Simulation summary

When PdNi3 in R-3m is calculated with MACE-MPA-0 (machine-learned potential), the shear modulus (Hill average) is 86.30 GPa, the Young's modulus (Hill average) is 226.5 GPa, the elastic constant C11 is 335.0 GPa, the elastic constant C12 is 148.7 GPa, the elastic constant C13 is 121.9 GPa and the elastic constant C33 is 352.2 GPa.
When NiCo2RuSi8 in C2/m (-0.5% biaxial strain parallel to (010)) is calculated with DFT-PBE, the longest distance from Ru to its first shell of neighbours is 2.456 Å and the strain normal to the (010) plane is 0.535 %.
We ran LDA (VWN) on VWSSe3 in P3m1 and found that its density of states within about 0.2 eV of the Fermi level is 0.410 states/eV per atom, its spin polarisation near the Fermi level is -10.22 % and its largest spin moment on one atom is 0.538 μB.
We ran DFT (LDA) on HTiS2 in Cmcm and found that its formation energy is -1.18 eV per atom.
When palladium diselenide in P6_3/mmc (at p = 3 GPa) is calculated with revPBE, the calculated band gap is 0.00 eV. In the lab, PdSe2 (distorted pyrite-type orthorhombic, Pbca) at ambient pressure shows a band gap of 0.4 eV.
We ran DFT-PBEsol on MnWSn in P63/mmc (on the lattice of MnFeSn) and found that its density of states within about 0.2 eV of the Fermi level is 0.602 states/eV per atom, its spin polarisation near the Fermi level is -0.65 % and its largest spin moment on one atom is 2.081 μB.
We ran WC on 4H-silicon carbide (+2.4% equibiaxial strain in (0001), other strain components zero) and found that its calculated band gap is 2.02 eV. In the lab, unstrained SiC (4H, P63mc) shows a band gap of 3.27 eV (indirect, exciton gap).
We ran DFT-PBEsol on TaAlS4 in Cmmm (under uniaxial strain of +2% in the [100] direction) and found that its density of states within about 0.2 eV of the Fermi level is 0.166 states/eV per atom, its energy relative to the unstrained cell is 5.521 meV/atom and its uniaxial stress, positive in tension is 4.672 GPa.
We ran DFT-PBE on zinc-blende Si0.5Ge0.5 and found that its shear modulus (Hill average) is 57.02 GPa, its Young's modulus (Hill average) is 136.1 GPa, its elastic constant C11 is 131.8 GPa, its elastic constant C12 is 45.19 GPa and its elastic constant C44 is 68.52 GPa.
When CoP2O6 in P42/mnm is calculated with rSCAN, the largest spin moment on one atom is 2.634 μB.
When Ge9Sn2Si in Cm (under uniaxial strain of +1.5% in the [001] direction) is calculated with GFN1-xTB (tight binding), the energy relative to the unstrained cell is 1.455 meV/atom and the uniaxial stress, positive in tension is 1.225 GPa.
When ScGe2TaO6 in Fm-3m (at 1.5 GPa) is calculated with DFT-PBE, the volume is 13.0 Å³ per atom.
When CuAu-I ordered In0.5Ga0.5As is calculated with DFT-PBEsol, the lowest optical phonon at the zone centre (negative if imaginary) is 57.86 cm⁻¹.
When Ti2InLiO6 in R3 is calculated with SevenNet-0 (machine-learned potential), the bulk modulus is 121 GPa.
We ran PBE0 on ordered Sn0.25Ge0.75Se in Cm (remark: doubtful: the step to a band edge, which was taken from another method's bands, may not hold here) and found that its calculated smallest direct gap is 0.745 eV.
When ScKO2 in R-3m is calculated with PET-MAD-S 1.6 (machine-learned potential), the lowest optical phonon at the zone centre (negative if imaginary) is 122.0 cm⁻¹.
When hcp zinc is calculated with r2SCAN+SOC, the calculated band gap is 0.00 eV. In the lab, it shows a band gap of 0 eV (a metal, no gap).
We ran DFT-PBE on yttrium orthoaluminate in Imma and found that its calculated smallest direct gap is 4.405 eV.
We ran PET-OMat-S (machine-learned potential) on NbFePb2O6 in P4/mmm (under uniaxial strain of +1.6% in the [001] direction) and found that its energy relative to the unstrained cell is 1.841 meV/atom and its uniaxial stress, positive in tension is 2.735 GPa.
We ran DFT-PBEsol on AlBN2 in P-4m2 (-2% biaxial strain in the (100) plane) and found that its mean electron effective mass is 0.42 electron masses.
We ran vdW-DF-cx on zinc-blende mercury telluride (remark: without LO-TO splitting) and found that its highest zone-center phonon frequency is 108 cm⁻¹. Experimentally, HgTe (zinc blende, F-43m) has a highest zone-centre phonon of 116 cm⁻¹ (film, 1.5 K, resonant Raman scattering).
We ran DFT-PBE on Pb2AsTaO6 in Fm-3m (with the lattice vectors of Pb2ScTaO6) and found that its mean distance to the nearest neighbour is 2.183 Å and its mean distance from the As site to its 6 nearest neighbours is 2.114 Å.
When GaAg6Sb in Pmm2 is calculated with DFT-r2SCAN, the lattice constant a is 4.729 Å, the lattice constant b is 6.082 Å, the lattice constant c is 5.071 Å, the density is 9.549 g/cm³, the mean distance to the nearest neighbour is 2.882 Å and the shortest distance from Ag to its first shell of neighbours is 2.856 Å.
We ran DFT-PBEsol on ordered Na0.5Li0.5BF4 in Amm2 and found that its longest distance from B to its first shell of neighbours is 1.417 Å.
When Sr3CrN3 in P63/m (+3% uniaxial strain along [0001], other dimensions held) is calculated with DFT (LDA), the density of states within about 0.4 eV of the Fermi level is 0.304 states/eV per atom.
We ran DFT-r2SCAN on Cu3S2 in P4mm and found that its density is 5.592 g/cm³, its mean distance to the nearest neighbour is 2.294 Å, its lattice constant a is 3.701 Å, its lattice constant c is 5.523 Å and its mean distance from the S site to its first shell of neighbours is 2.437 Å.
We ran DFT-PBEsol on HfZrPbBaO6 in Pmmm (remark: doubtful) and found that its mean electron effective mass is 0.64 electron masses.
We ran LAK on InSc2YN4 in P2/m and found that its calculated smallest direct gap is 1.437 eV.
We ran DFT-r2SCAN on In in P63/mmc (remark: doubtful) and found that its density of states within about 0.2 eV of the Fermi level is 0.441 states/eV per atom and its mean Fermi velocity is 10.91 10⁵ m/s.
When Ga4SbAs3 in P-43m is calculated with PET-OMat-S+D3(BJ) (machine-learned potential), the volume is 24.4 Å³ per atom.
When HfTiGe2O8 in Pm (+2.4% uniaxial strain along [010], other dimensions held) is calculated with DFT-PBEsol, the mean distance to the nearest neighbour is 1.822 Å, the shortest distance from O to its first shell of neighbours is 1.751 Å and the longest distance from O to its first shell of neighbours is 2.412 Å.
We ran PET-OMat-S (machine-learned potential) on ordered Hf0.25Ti0.75O2 in Cm (+3.6% shear, axes [001] and [010]) and found that its energy relative to the unstrained cell is 2.606 meV/atom and its shear stress is 1.790 GPa.